Computed values

crystal  symmetry  case  method  remark  result  expt.
La$_{2}$Pt$_{3}$AgGe$_{4}$  C222  -  optB88-vdW  -  density of states within about 0.4 eV of the Fermi energy 0.455 states/eV per atom  -
CsLiCu2Br4  I222  (010) surface, 12.5 Å film  HISS+SOC  -  electron affinity 2.5 eV  -
Heusler ZrNi$_{2}$Ga(110) slab  -  8.5 Å film  LDA (VWN)  -  density of states within about 0.2 eV of the Fermi energy 0.623 states/eV per atom  -
CaCu$_{2}$GeSe$_{4}$(100) slab  I-42m  15.2 Å film  DFT-LDA  -  electron affinity 4.4 eV  -
NaTl2AlF6  Fm-3m  Zn substituting for Tl, 1 in 8  r2SCAN+D3(BJ)  -  calculated largest eigenvalue gap in the neighborhood of the Fermi level 2.312 eV; calculated energy separation between the highest filled and lowest empty states 1.354 eV  -
H$_{2}$HgNCl  Pmma  neutral nitrogen self-interstitial, 40-atom cell, from the pure elements  PET-OMat-S+D3(BJ) (machine-learned potential)  -  formation energy E$_{f}$ 2.2 eV  -
Zr$_{4}$Zn$_{6}$Al$_{3}$Sn$_{3}$  Fmmm  -  DFT (PBEsol)  -  volume per atom 18 Å³/atom  -
Co$_{7}$Ag$_{3}$  Amm2  -  optPBE-vdW  -  net magnetic moment μ 1.2 μB per atom  -
stannite Cu$_{2}$HgSnS$_{4}$  -  -  r2SCAN meta-GGA  -  lattice constant a 5.593 Å; cell length c 10.92 Å  a = 5.582, c = 10.893 Å (powder XRD)
CaZnSn  Pnma  (001) surface, 15.9 Å film  HSEsol  -  vacuum work function 2.5 eV  -
Mn$_{3}$Cr$_{3}$Fe$_{5}$Si$_{5}$  R3m  -  r2SCAN meta-GGA  doubtful  volume per atom 11 Å³/atom  -
Co$_{10}$CuNi  Cm  -  EAM (force field)  -  Debye temperature (elastic) 411.5 K  -
Ni$_{2}$GaP  P2$_{1}$/c  -  HSE06 hybrid DFT  -  calculated energy gap 0.0 eV  -
SrIr$_{2}$P$_{2}$  P3$_{2}$  substitutional nickel impurity at the iridium site (site 2 of 2), 1 in 18  SevenNet-0 (machine-learned potential)  -  energy of substitution -0.1 eV  -
W$_{3}$Cr$_{2}$(110) slab  P4/mmm  6.4 Å film  r2SCAN+rVV10  -  vacuum work function 5.0 eV  -
CsAcSSe(11-20) slab  R3m  8.9 Å film  sX-LDA  -  ionization energy 4.6 eV  -
Fe4Co3  R-3m  (0001) surface, 5.7 Å film  HSE06 hybrid DFT  doubtful  spin polarisation near the Fermi level -17.31 %  -
Sr6ZnIn  C2/m  K substituting for Sr (12-fold site), 1 in 24  BEEF-vdW  -  density of states within about 0.4 eV of the Fermi energy 0.937 states/eV per atom  -
Sc$_{5}$Ti$_{3}$N$_{8}$  R-3m  substitutional indium impurity at the scandium site (site 3 of 3), 1 in 10  r2SCAN meta-GGA  -  energy of substitution 5.6 eV  -
zinc-blende cadmium selenide  F-43m  substitutional beryllium impurity at the cadmium site, 1 in 16  r2SCAN+D4  -  calculated largest eigenvalue gap in the neighborhood of the Fermi level 1.183 eV; calculated energy separation between the highest filled and lowest empty states 1.183 eV  undoped CdSe (sphalerite, F-43m): band gap = 1.7 eV (300 K, direct)
LaCuAuGe$_{2}$  I-4m2  neutral gold antisite on the lanthanum site, 25-atom cell  HISS  -  density of states within about 0.4 eV of the Fermi energy 0.247 states/eV per atom  -
RaMn2O3  C2/m  neutral Mn vacancy, 36-atom cell, from the pure elements  r2SCAN+rVV10  doubtful: it includes the strain energy of another functional's geometry  formation energy E$_{f}$ 1.5 eV  -
Pd$_{5}$Si  Cmcm  neutral palladium vacancy (next to 2 Si), 36-atom cell  mBEEF  -  density of states within about 0.4 eV of the Fermi energy 0.658 states/eV per atom  -
Ti6ZnSn  Pm-3  neutral Sn vacancy, 32-atom cell, from the pure elements  DFT (PBEsol)  -  formation energy E$_{f}$ 3.7 eV  -